| compound | space group | method | result | expt. |
|---|---|---|---|---|
| TlCu2S2 | I4/mmm | r2SCAN+rVV10 | formation energy -0.36 eV atom⁻¹ | - |
| TaNaO3 | R3c | r²SCAN | ε_∞ 4.63 | - |
| ordered Na0.5Li0.5In | P4/mmm | r2SCAN+rVV10, for the best-conducting or the mean polarisation | lowest plasmon energy (best-conducting or mean polarization) 10.63 eV | - |
| Pd2MgNa | P4/mmm | GGA-PBE | atomic volume 17.7 A^3/atom | - |
| alpha-RbN3 | I4/mcm | r2SCAN+rVV10 | atomic volume 18.0 A^3/atom | - |
| B8 MgTe | - | r2SCAN, of the electrons alone, at long wavelengths | birefringence δ 0.014; index of refraction 2.754 | - |
| BaCl4 | I4_1/amd | r2SCAN+rVV10 | atomic volume 26.3 A^3/atom | - |
| Li4Tl3Pb | Im-3m | r²SCAN | theoretical density 8.41 g/cm³; signed distance to the hull of all other phases (positive above) -3 meV atom⁻¹; cohesive energy per atom 2.19 eV atom⁻¹; DOS(E_F) 0.32 per eV per atom | - |
| AlPt7 | P4/mmm | GGA-PBEsol | electron-phonon-coupling-weighted log-average phonon energy 11.4 meV; intrinsic London penetration depth 48 nm; ξ_0 (clean limit) 403 nm; λ⟨ω²⟩ 96 meV² | - |
| Rh8Ca3B6 | Fmmm | r²SCAN | G-modulus 95.5 GPa; elastic modulus 244 GPa | - |
| Au3Na2Ge | R-3m | r²SCAN | atomic volume 19.7 A^3/atom | - |
| AsI3 | P6_3/mmc | r2SCAN+D4 | atomic volume 45.6 A^3/atom | AsI3 (R-3): volume = 40.19 Å³/atom (diffraction) |